tetragonal indium(II) telluride in I4/mcm; DFT (PBE); enthalpy of formation -0.29 eV/atom; vs observed: formation enthalpy = -17.2 kcal/mol (298 K)
BiFe2AlO6 in R3, +1.2% shear strain between [1-100] and [0001]; DFT (PBE); mean nearest-neighbour (NN) spacing 1.989 angstrom; min. Fe–1NN distance 1.943 angstrom; maximum distance from Fe to its first-shell neighbors 2.234 angstrom
ScGe2SbTe5 in P3m1, -1% biaxial strain in the (0001) plane; rev-vdW-DF2; atomic volume 28.8 Å³ per atom
ScBN2 in Cm, +1.6% biaxial strain in the (100) plane; MACE-MPA-0 (machine-learned potential); strain energy per atom 7.197 meV per atom; ⟨σ∥⟩ (tension positive) 5.928 GPa
wurtzite zinc monosulfide; PBEsol+D3(BJ); electron band mass 0.18 mₑ; vs observed: electron mass = 0.28 m_e (experimental value quoted from Madelung's 1992 compilation)
CsCl-type TiFe, at 8 GPa; PW91 (remark: doubtful); average DOS within approximately ±0.2 eV of the Fermi level 0.298 states/eV per atom
HfGe2Si3N8 in Cm; DFT (PBEsol); electron band mass 0.38 mₑ
Zn2HfSnO6 in P2_1/c; HSE06@PBE; computed minimum vertical band gap 4.196 eV